Calculated properties

Task: estimate the r²SCAN+rVV10 result for the La4As3 (321) surface (space group I-43d).
Answer: surface energy 1.13 J m-2

Q: What does revTPSS give for Co3Si (space group P63/mmc)?
A: The average volume per atom is 10.1 Å3/atom.

Q: What does r²SCAN+U give for VP2O7 (space group P21)?
A: The average volume per atom is 12.6 Å3/atom.
Experiment gives it a volume of 12.38 Å³/atom (diffraction).

Q: What does r²SCAN+rVV10 give for the AuK2P (100) surface (space group Cmcm)?
A: The ionization potential (IP) is 1.69 eV.

Task: estimate the r²SCAN+rVV10 result for MgCu2SiTe3S (space group Cm).
Answer: crystal density 4.97 g/cm^3, energy above the lowest-energy combination of other phases 88 meV atom⁻¹ and crystal binding energy relative to isolated atoms 3.59 eV per atom

Q: What does r2SCAN meta-GGA give for AlMn6Ge (space group C2/m)?
A: The max. atomic moment is 3.54 Bohr magnetons, the saturation magnetic polarisation J_s is 0.00 T and the modulus of the electron spin polarization P(E_F) is 0.00 %.

Q: What does r2SCAN meta-GGA give for Bi2Ti2CaO (space group P4/mmm)?
A: The max. atomic moment is 0.51 Bohr magnetons, the saturation magnetic polarisation J_s is 0.00 T, the modulus of the electron spin polarization P(E_F) is 0.00 % and the magnetic energy difference ΔE = E_other − E_FM (lowest-energy other order) is -20 meV per magnetic atom.

Q: What does r2SCAN meta-GGA give for TlFeB2O6 (space group R-3)?
A: The incompressibility is 164 GPa.

Q: What does r2SCAN meta-GGA give for GdLaO2 (space group R-3m)?
A: The magnetization M is 0.00 Bohr magnetons per atom.

Task: estimate the r2SCAN meta-GGA result for cadmium chromium sulfide thiospinel.
Answer: incompressibility 89 GPa

Q: What does HSE06 hybrid DFT give for GaAl(PO4)2 (space group P3121)?
A: The calculated E_g is 7.10 eV.

Task: estimate the r2SCAN meta-GGA result for Mg5SeS4 (space group I4/mmm).
Answer: incompressibility 76 GPa

Task: estimate the r2SCAN meta-GGA result for TiLi2TeO6 (space group Pnn2).
Answer: formation energy -2.19 eV per atom

Task: estimate the r²SCAN+rVV10 result for the monocalcium aluminate (001) surface (space group P21/m).
Answer: surface energy 1.46 J m-2

Task: estimate the r²SCAN+rVV10 result for the C7H2N2S2F3 (01-1) surface (space group P-1).
Answer: surface energy 0.14 J m-2

Q: What does the RPA on formation and cohesion (on r²SCAN's orbitals) give for Zr2N (space group P42/mnm) (remark: from hcp Zr)?
A: The E_f (RPA) is -1.30 eV per atom.

Task: estimate the DD-r²SCANH with spin-orbit coupling result for calcium plumbate (space group Pbam).
Answer: calculated E_g 3.59 eV
Measurements on Ca2PbO4 (Pbam) find a band gap of 2.94 eV (orthorhombic, powder).

Task: estimate the r2SCAN meta-GGA result for the Mo4N3 (10-10) surface (space group P63/mmc).
Answer: surface energy 2.44 J m-2

Q: What does r2SCAN meta-GGA give for thortveitite-type Mg2As2O7 (space group C2/m)?
A: The magnetization M is 0.00 Bohr magnetons per atom.

Task: estimate the r2SCAN meta-GGA result for the Zn4NiZr (021) surface (space group Cmcm) (ISPIN = 1).
Answer: surface energy 1.51 J m-2

Q: What does HSE06 hybrid DFT give for VSbO5 (space group C2/c)?
A: The calculated E_g is 3.63 eV.

Q: What does PBEsol+DMFT at 600 K with a fixed double counting give for Co3FeGe (space group R-3m) (double counting: fixed, bands: pbesol, kelvin: 600)?
A: The magnetic-ion share of the DMFT DOS at the gap edge where that share is smaller (0 if gapless or if a wide band sets the gap) is 0.00 %.

Q: What does HSE06 hybrid DFT give for beryllium hydroxide (space group P212121)?
A: The calculated lowest direct bandgap is 7.54 eV.

Q: What does r2SCAN meta-GGA give for the Bi2TlNa (110) surface (space group P4/mmm)?
A: The surface energy is 0.26 J m-2.